Simulation summary

ordered ZnS$_{0.5}$Se$_{0.5}$ in P3m1, No. 156 by PBE+D3(BJ) => lowest ω$_{opt}$(Γ) (< 0 if imaginary) 47.82 cm^-1
Ti$_3$VSi$_3$Ge in Pm, No. 6, +2% biaxial strain in the (010) plane by PBEsol => density of states within about 0.2 eV of the Fermi energy 0.640 states/eV per atom, total energy per atom referenced to zero strain 6.193 meV per atom, mean in-plane stress σ$_∥$ (positive = tensile) 3.491 GPa
WRu intermetallic in Imma, No. 74 by r²SCAN => formation energy per atom 0.13 eV atom⁻¹
P in Cmce, at 1 GPa by optB86b-vdW => density of states within about 0.2 eV of the Fermi energy 0.035 states/eV per atom
betaII-lithium orthovanadate, -0.8% uniaxial strain along [010] by PBE (remark: without LO-TO splitting) => highest optical phonon frequency at Γ 823 cm^-1; vs experimental value: unstrained Li3VO4 (Pmn21): highest zone-centre phonon 884 cm⁻¹ (powder, infrared absorption)
zinc-blende magnesium selenide by LDA => total-energy difference E − E_P63mc -0.31 meV per atom
ordered Ge$_{0.1}$Si$_{0.9}$ in Cm, No. 8, -2% uniaxial strain along [010] by Tersoff (force field) => total energy per atom referenced to zero strain 3.481 meV per atom, longitudinal stress in uniaxial tension (+) or compression (−) -2.723 GPa
silver bromide Ag$_2$Br$_3$ in R$\bar{3}$c, No. 167 by LAK => density of states within about 0.2 eV of the Fermi energy 1.061 states/eV per atom
yttrium scandium indium nitride YScIn$_2$N$_4$ in R$\bar{3}$m, No. 166, -4.5% uniaxial strain along [11-20], other dimensions held by PBEsol0 => calculated minimum direct band gap 3.634 eV
yttrium gallium aluminum nitride YGa$_2$Al$_3$N$_6$ in P3m1, No. 156 by PET-OMat-S (machine-learned potential) => formation energy per atom -1.04 eV atom⁻¹
ZrTi$_2$S$_4$Se$_2$ in P3m1, No. 156, on the lattice of ZrSn2S4Se2 by PBE+D3(BJ) => average nearest-neighbor distance 2.539 Å, average distance from the Ti site to its 6 nearest neighbors 2.521 Å
silicon carbide in P6$_3$/mmc, No. 194 by GFN1-xTB (tight binding) => total-energy difference E − E_P3m1 851.3 meV per atom